YLa2Mg in P4mm, (001)-plane biaxial strain: -1.6%
functional: WC
electronic density of states near the Fermi level (within about 0.2 eV): 1.330 states/eV per atom
average Fermi velocity: 2.787 10⁵ m/s

Cu3Au-type Pt3V, under uniaxial strain of -1.5% in the [001] direction
functional: CHGNet 0.3.0 (machine-learned potential)
E(ε) − E(0): 0.813 meV per atom
applied uniaxial stress (σ > 0 for tension): -1.137 GPa

Cu5YSb in P4/mmm
functional: PBEsol
electronic density of states near the Fermi level (within about 0.2 eV): 0.509 states/eV per atom

AlGa2Ir3 in P4/mmm, (001)-plane biaxial strain: -0.75%
functional: HSE06
theoretical band gap: 0.0 eV

Sc4InAl3N8 in R3m
functional: N12
directionally averaged hole effective mass (harmonic mean): 0.596 mₑ

VWZrN2 in Cc
functional: MACE-MPA-0 (machine-learned potential)
bulk modulus B_0: 236 GPa

TiSiC2 in Pmc21
functional: PBEsol
remark: doubtful: it relaxed to a cell whose proportions differ from the given one's by over 8%
V/N: 11 Å³/atom

InN in F-43m, (001)-plane biaxial strain: -0.8%
functional: vdW-DF2
remark: without LO-TO splitting
highest-frequency Γ mode without LO–TO splitting: 415 1/cm
lab value: InN (F-43m): highest zone-centre phonon 457 cm⁻¹ (film, Raman scattering)

ZnTlF3 in Pm-3m
functional: HSE06+BSE
refractive index at 589 nm including excitonic effects: 2.031

PdTiGe in Pnma
functional: PBEsol
electronic density of states near the Fermi level (within about 0.4 eV): 0.470 states/eV per atom
G_H: 78.03 GPa
Hill-averaged Young's modulus: 202.9 GPa
Poisson's ratio (Voigt–Reuss–Hill average): 0.300
polycrystalline longitudinal sound velocity: 5.749 km/s
v_t (polycrystal): 3.070 km/s

CsAg2ScP2O8 in P-3m1, on the lattice of CsK2ScP2O8
functional: HSE06
remark: without LO-TO splitting
highest-frequency Γ mode without LO–TO splitting: 1108 1/cm

GaBNAs in P3m1
functional: HSE06
theoretical band gap: 0.4 eV

AgTi3 in Pm-3n, (001)-plane biaxial strain: -1%
functional: HISS
V/N: 16 Å³/atom
lab value: unstrained AgTi3 (P4/mmm): volume 17.31 Å³/atom (diffraction)

HfSi in Pnma, on the lattice of TiSi
functional: r²SCAN
average distance from each atom to its closest neighbor: 2.464 angstrom
⟨d_NN⟩ (Hf site, 7-fold coordination): 2.623 angstrom

CdZnMgS3 in P1
functional: HSE06
v_t (polycrystal): 2.544 km/s
Debye temperature Θ_D from the average sound velocity: 300.7 K

Al2CaSe4 in I-4
functional: evGW0@r2SCAN
theoretical band gap: 4.8 eV

ordered Si0.5Sn0.5 in P3m1, +2.4% biaxial strain in (10-10), no Poisson relaxation
functional: GFN1-xTB (tight binding)
E(ε) − E(0): 11.26 meV per atom
mean in-plane stress (negative in compression): 2.696 GPa

In2CaO4 in Fd-3m
functional: r2SCAN+D3(BJ)
static k value: 9

GaIr3 in P4/mmm
functional: SevenNet-l3i5 (machine-learned potential)
enthalpy of formation: -0.1 eV atom⁻¹

Ti2NP in R3m
functional: r²SCAN
enthalpy of formation: -1.5 eV atom⁻¹

L12 InAg3, under uniaxial strain of -1% in the [111] direction
functional: HISS
remark: doubtful: the k-mesh, or the interpolation on it, may be too coarse
lowest optical phonon frequency at Γ (imaginary shown as negative): 95.79 1/cm

Sc4SiSe3 in I4/mmm, under uniaxial strain of -2% in the [100] direction
functional: r²SCAN
electronic density of states near the Fermi level (within about 0.2 eV): 0.395 states/eV per atom
E(ε) − E(0): 5.327 meV per atom
applied uniaxial stress (σ > 0 for tension): -4.413 GPa

Ga2CO in P-4m2
functional: TASK
directionally averaged hole effective mass (harmonic mean): 0.506 mₑ

NiWO4 in P2/c
functional: PBEsol
remark: not the ground state
largest local magnetic moment (spin contribution): 1.528 μ_B
lab value: ordered moment 2.25 μB (for Ni, by neutron diffraction, on a single crystal)